Compound & Space group & Case & Functional & Remark & Result & observed \\
\hline
In$_{3}$SbSe$_{2}$ & I4/mmm, tetragonal & uniaxial strain ∥ [110]: +2.4%, transverse dimensions constant & DFT-r2SCAN & - & electronic density of states near the Fermi level (within about 0.2 eV) 0.298 states/eV per atom; E$_{strained}$ − E$_{unstrained}$ 3.967 meV/atom; σ$_{uniaxial}$ (tensile > 0) 1.921 GPa & - \\
Li3SeO4F & P-43m & - & HSE06+BSE & - & E$_{b}$^exc of the direct-exciton ground state 2.164 eV; optical gap (lowest bright exciton) 5.424 eV; index of refraction n at a wavelength of 589 nm accounting for electron-hole attraction 1.741 & - \\
intermetallic GaAg$_{3}$ & Pm-3m, cubic & - & rVV10 & - & V/N 18 Å³ per atom & - \\
AlGaSbBi & I2$_{1}$2$_{1}$2$_{1}$, orthorhombic & - & DFT-PBEsol & - & Hill shear modulus 25.69 GPa; modulus of elasticity (Hill average) 65.21 GPa; maximum zone-centre vibrational frequency of the computational cell 297.3 cm⁻¹; mixing energy relative to Ga$_{2}$SbBi and Al$_{2}$SbBi in the P-4m2 structure 4.629 meV/atom; polycrystalline Poisson's ratio ν (Hill average) 0.269; v$_{L}$ (polycrystal) 3.729 km s⁻¹ & - \\
IrSe2 & P42/mnm & - & rSCAN & - & V/N 21 Å³ per atom & IrSe2 (Pnma): volume 19.35 Å³/atom (diffraction) \\
intermetallic TaRuAu & I4mm, tetragonal & - & DFT-r2SCAN & - & V/N 16 Å³ per atom & - \\
SnZnAg$_{2}$S$_{2}$Te$_{2}$ & Fmm2, orthorhombic & - & DFT-HSE06 & - & calculated direct band gap 0.359 eV & - \\
Pb$_{2}$SSe & C2/m, monoclinic & -3% equibiaxial strain in (001) & PET-OMAD-S (machine-learned potential) & - & lowest Γ-point phonon frequency excluding acoustic modes (imaginary reported as negative) 41.95 cm⁻¹ & - \\
VNbMoP3 & R3 & +1.6% biaxial strain in the (0001) plane & DFT-r2SCAN & - & V/N 15 Å³ per atom & - \\
sodium lithium selenide (NaLi$_{3}$Se$_{2}$) & P-4m2, tetragonal & - & DFT-PBEsol & without LO-TO splitting & top zone-centre optical mode 408 cm⁻¹ & - \\
CaRu2GeAs & I4mm & +1% biaxial strain in the (100) plane & DFT-r2SCAN & - & electronic density of states near the Fermi level (within about 0.2 eV) 0.514 states/eV per atom; E$_{strained}$ − E$_{unstrained}$ 2.175 meV/atom; mean in-plane stress σ$_{∥}$ (positive = tensile) 1.893 GPa & - \\
CdZn$_{2}$HgSSe$_{3}$ & Cm, monoclinic & +0.75% equibiaxial strain in (001) & Stillinger-Weber (force field) & without LO-TO splitting & top zone-centre optical mode 416 cm⁻¹ & - \\
Ti2AgH2 & I4/mmm & - & r²SCAN+rVV10 & - & electronic density of states near the Fermi level (within about 0.2 eV) 0.661 states/eV per atom & - \\
scandium indium aluminum nitride (ScIn$_{2}$AlN$_{4}$) & R-3m, rhombohedral & under 8 GPa pressure & DFT-PBEsol & - & V/N 11 Å³ per atom & - \\
KNaSb2O4 & C2 & - & DFT-r2SCAN & - & ε$_{s}$ 9 & - \\
zirconium tin platinum selenide (Zr$_{2}$SnPtSe$_{8}$) & P3m1, trigonal & +2% equibiaxial strain in (0001) & r²SCAN+D3(BJ) & - & E$_{strained}$ − E$_{unstrained}$ 8.739 meV/atom; mean in-plane stress σ$_{∥}$ (positive = tensile) 2.759 GPa & - \\
intermetallic Sc$_{3}$Ti$_{3}$Ru$_{2}$Al$_{4}$ & I4/mmm, tetragonal & [100]–[001] shear strain: +6.75% & DFT-PBEsol & - & calculated band gap 0.0 eV & - \\
Cd2ZnTe3 & P3m1 & +1% biaxial strain in the (0001) plane, other dimensions held & Stillinger-Weber (force field) & - & lowest Γ-point phonon frequency excluding acoustic modes (imaginary reported as negative) 42.64 cm⁻¹ & - \\
Nb5Ir & Cmmm & - & SevenNet-l3i5 (machine-learned potential) & - & bulk elastic modulus 203 GPa & - \\
Ba₂LaRuO₆ & P-1 & at 4 GPa & B3PW91 & not the ground state & net magnetization 0.3 Bohr magnetons per atom & - \\
intermetallic NbTa$_{4}$ & I4/mmm, tetragonal & - & DFT-r2SCAN & - & electronic density of states near the Fermi level (within about 0.2 eV) 1.316 states/eV per atom; free-carrier plasma energy averaged over all directions 8.344 eV; ħω_p,ab 8.597 eV; c-axis unscreened plasma energy 7.812 eV; bulk resistivity × MFP, directional mean 4.535 10⁻¹⁶ Ω m²; basal-plane ρλ 4.274 10⁻¹⁶ Ω m² & - \\
intermetallic Ca$_{3}$La$_{2}$ & R-3m, rhombohedral & - & DFT-r2SCAN & - & electronic density of states near the Fermi level (within about 0.2 eV) 1.224 states/eV per atom & - \\
tantalum nitride (TaN) & Pm-3m, cubic & - & optPBE-vdW & - & V/N 13 Å³ per atom & TaN (P6/mmm): volume 11.28 Å³/atom (diffraction) \\
intermetallic PtNi$_{2}$Co$_{3}$ & P4/mmm, tetragonal & - & MACE-MPA-0 (machine-learned potential) & - & lowest Γ-point phonon frequency excluding acoustic modes (imaginary reported as negative) 82.65 cm⁻¹ & - \\